With PBE, we obtain for MoRe intermetallic (space group Pm-3m) a polycrystalline longitudinal elastic wave velocity vl of 5.567 km s⁻¹, a transverse sound velocity vt of the polycrystalline aggregate of 2.855 km s⁻¹ and a Debye temperature derived from elastic moduli of 383.0 K. As measured, Mo0.5Re0.5 (alloy, β (bcc), Im-3m) has a Debye temperature of 320 K (calorimetric).

Calculations on rock-salt LiBr (space group Fm-3m) with PET-MAD-S 1.6 (machine-learned potential) yield a polycrystalline longitudinal elastic wave velocity vl of 3.861 km s⁻¹, a transverse sound velocity vt of the polycrystalline aggregate of 2.301 km s⁻¹ and a Debye temperature derived from elastic moduli of 277.3 K. In experiments on it, the longitudinal speed of sound is 3.62 km/s (298 K), the transverse speed of sound is 2.072 km/s (NaCl structure, polycrystal, derived from elastic constants and density, VRH average) and the Debye temperature is 340 K (from measurements near half the Debye temperature).

Calculations on tin phosphide (SnP2) (space group Pa-3) with MACE-MPA-0 (machine-learned potential) yield a polycrystalline longitudinal elastic wave velocity vl of 4.745 km s⁻¹, a transverse sound velocity vt of the polycrystalline aggregate of 2.773 km s⁻¹ and a Debye temperature derived from elastic moduli of 329.5 K.

Calculations on FeSi (space group P213) (on the lattice of RuSi) with PET-OMat-S (machine-learned potential) yield a polycrystalline longitudinal elastic wave velocity vl of 5.271 km s⁻¹, a transverse sound velocity vt of the polycrystalline aggregate of 3.594 km s⁻¹ and a Debye temperature derived from elastic moduli of 492.7 K. When unstrained FeSi (P213) is measured, the Debye temperature is 690 K (from elastic constants, ultrasonic elastic constants).

With PET-MAD-S 1.6 (machine-learned potential), we obtain for Rb4SnS4 (space group P-43m) (on the lattice of Cs4SnS4) a polycrystalline longitudinal elastic wave velocity vl of 2.475 km s⁻¹, a transverse sound velocity vt of the polycrystalline aggregate of 1.696 km s⁻¹ and a Debye temperature derived from elastic moduli of 163.2 K.

Calculations on rock-salt TiN (space group Fm-3m) with CHGNet 0.3.0 (machine-learned potential) yield a polycrystalline longitudinal elastic wave velocity vl of 8.080 km s⁻¹, a transverse sound velocity vt of the polycrystalline aggregate of 3.706 km s⁻¹ and a Debye temperature derived from elastic moduli of 585.5 K. When it is measured, the longitudinal speed of sound is 9.4 km/s (Brillouin scattering), the transverse speed of sound is 5.72 km/s (Brillouin scattering) and the Debye temperature is 650 K.

With PW91, we obtain for Cr3Si-type Nb3Si a polycrystalline longitudinal elastic wave velocity vl of 6.172 km s⁻¹, a transverse sound velocity vt of the polycrystalline aggregate of 3.233 km s⁻¹ and a Debye temperature derived from elastic moduli of 420.3 K. In the lab, Nb3Si (Pm-3n) shows a Debye temperature of 310 K (A15).

Calculations on LiAlPtSn intermetallic (space group F-43m) (on the lattice of LiMgPtSn) with MACE-MPA-0 (machine-learned potential) yield a polycrystalline longitudinal elastic wave velocity vl of 3.057 km s⁻¹, a transverse sound velocity vt of the polycrystalline aggregate of 0.527 km s⁻¹ and a Debye temperature derived from elastic moduli of 69.74 K.

With rigid-ion Morse (force field), we obtain for cobalt calcium chromium oxide (CoCaCr4O8) (space group F-43m) (remark: not the ground state) a polycrystalline longitudinal elastic wave velocity vl of 7.165 km s⁻¹, a transverse sound velocity vt of the polycrystalline aggregate of 3.179 km s⁻¹ and a Debye temperature derived from elastic moduli of 474.3 K.

With PBE, we obtain for AuCu3-type LaSn3 a polycrystalline longitudinal elastic wave velocity vl of 3.529 km s⁻¹, a transverse sound velocity vt of the polycrystalline aggregate of 1.930 km s⁻¹ and a Debye temperature derived from elastic moduli of 211.3 K. In experiments on LaSn3 (Pm-3m), the Debye temperature is 205 K (calorimetric, experimental value quoted from Bucher et al.).

With PET-OMat-S (machine-learned potential), we obtain for Sc3SnC (space group Pm-3m) a polycrystalline longitudinal elastic wave velocity vl of 6.629 km s⁻¹, a transverse sound velocity vt of the polycrystalline aggregate of 4.101 km s⁻¹ and a Debye temperature derived from elastic moduli of 507.7 K.

Calculations on Al2AsSb (space group Pmn2_1) with PBEsol yield a polycrystalline longitudinal elastic wave velocity vl of 5.145 km s⁻¹, a transverse sound velocity vt of the polycrystalline aggregate of 2.885 km s⁻¹ and a Debye temperature derived from elastic moduli of 322.9 K.

Calculations on L12 TaCo3 with EAM (force field) yield a polycrystalline longitudinal elastic wave velocity vl of 5.265 km s⁻¹, a transverse sound velocity vt of the polycrystalline aggregate of 2.599 km s⁻¹ and a Debye temperature derived from elastic moduli of 376.0 K.

Calculations on simple cubic As with PBE+D3(BJ) yield a polycrystalline longitudinal elastic wave velocity vl of 4.797 km s⁻¹, a transverse sound velocity vt of the polycrystalline aggregate of 2.590 km s⁻¹ and a Debye temperature derived from elastic moduli of 320.1 K. In experiments on As (rhombohedral, R-3m), the Debye temperature is 285 K (mean value).

With SevenNet-0 (machine-learned potential), we obtain for Mo a polycrystalline longitudinal elastic wave velocity vl of 5.220 km s⁻¹, a transverse sound velocity vt of the polycrystalline aggregate of 1.263 km s⁻¹ and a Debye temperature derived from elastic moduli of 170.8 K. As measured, Mo (Im-3m) has a longitudinal speed of sound of 6250 m/s (bcc), a transverse speed of sound of 3.35 km/s (polycrystal, 295 K) and a Debye temperature of 470 K (calorimetric, limit at 0 K).

Calculations on cubic perovskite SrFeO3 (space group Pm-3m) with PET-OMat-S (machine-learned potential) yield a polycrystalline longitudinal elastic wave velocity vl of 6.711 km s⁻¹, a transverse sound velocity vt of the polycrystalline aggregate of 3.982 km s⁻¹ and a Debye temperature derived from elastic moduli of 575.2 K.